Calculated properties

NbSnO4 [Cmmm] / SevenNet-0 (machine-learned potential) / lowest optical phonon at the zone centre (negative if imaginary) 107.5 cm⁻¹
Zr4Nb2CN5 [Pm], -1% biaxial strain in the (100) plane / DFT-PBE / calculated band gap 0.00 eV
TiO2-II [Pbcn], -0.5% uniaxial strain along [001] / rigid-ion Morse (force field) / volume 10.4 Å³ per atom [experimental value: unstrained TiO2 (P42/mnm): volume = 10.41 Å³/atom (diffraction)]
MgHgSe10 [C2/m] / WC (remark: doubtful: it includes the strain energy of another functional's geometry) / energy of formation -0.08 eV per atom
Na2PNO6 [Pm] / DFT-PBEsol / volume 13.9 Å³ per atom
trigonal Sn₄GeSe₁₀ [P-3m1] / MACE-MPA-0+D3(BJ) (machine-learned potential) / lowest optical phonon at the zone centre (negative if imaginary) 11.28 cm⁻¹
orthorhombic IrPtSi₂ [Pmn2₁] / DFT-PBE / density of states within about 0.2 eV of the Fermi level 0.129 states/eV per atom
cubic SrTiO3 [Pm-3m], -0.8% uniaxial strain along [111] / PET-OMAD-S (machine-learned potential) / volume 11.7 Å³ per atom [experimental value: unstrained SrTiO3 (Pm-3m): volume = 11.91 Å³/atom (diffraction)]